the study of doping limits (r2SCAN+rVV10, against HSE06's band edges) run on thallium monoiodide (TlI) [#225] finished: p-type doping limit above the valence-band top = -0.82 eV, n-type doping limit below the conduction-band bottom = 0.61 eV
r2SCAN+rVV10 run on Pd₄PbGeAs₂ [#44] finished: density = 9.89 g/cm³, energy above competing phases = 54 meV/atom, cohesive energy = 4.25 eV/atom, states at Fermi level = 0.37 per eV per atom
r2SCAN run on niobium-doped MoSe₂ with a dopant concentration of 10^17 cm⁻³, grown at 900 °C and anion share 0.7 (remark: an upper limit) finished: log10 of the compensating charge per cm³ = 12
PET-MAD, by classical dynamics run on K₂Na₂WO₅ [#15], element: Na, temperature: 600, vacancies: 2 (remark: an upper limit) finished: log10 of Na's tracer diffusion coefficient (or its upper limit) at 600 K with 2% of its sites empty, in dynamics under a universal potential = -7.66 cm²/s, log10 of Na's ionic conductivity (or its upper limit) at 600 K with 2% of its sites empty, in dynamics under a universal potential = -3.10 S/cm
r2SCAN+rVV10 run on KPd₃Si(110) surface [#221] (remark: perhaps lowered by a distortion) finished: surface energy = 0.61 J/m2
GGA-PBE run on CaIrAl [#62] finished: magnetic moment = 0.00 μB/atom
HSE06 hybrid DFT run on Pb2MgTeO6 [Fm-3m] finished: calculated band gap = 4.17 eV
GGA-PBE run on BaLaAl [#63] finished: magnetic moment = 0.00 μB/atom
PBE run on Pt(100)|MgO|NiO|MgO at +2% strain finished: work function = 3.35 eV, ordering energy = 191 meV, film's stress = -7.70 N/m, work of separation = 1.12 J/m²
r2SCAN meta-GGA run on DyBi₃O₆(145̄0) surface [#148] finished: surface energy = 0.42 J/m2
r2SCAN+rVV10 run on Rb2PdBr4 [P4/mmm] finished: formation energy = -1.33 eV/atom
r2SCAN+rVV10 run on delafossite LaCuO₂ finished: density = 5.43 g/cm³, energy above competing phases = 55 meV/atom, cohesive energy = 6.01 eV/atom
r2SCAN+U run on Ba2CoWO6 [Fm-3m], neutral O vacancy finished: change of the net moment by a vacancy = 2 μB
r2SCAN meta-GGA run on MgPt₂TiO₄ [#12] finished: formation energy = -2.06 eV/atom
r2SCAN meta-GGA run on CaAcPtGe [#38] finished: formation energy = -0.95 eV/atom
GGA-PBE run on SrPd₂P₂ [#139] finished: volume = 17.9 Å³/atom [observed: volume 17.48 Å³/atom (diffraction)]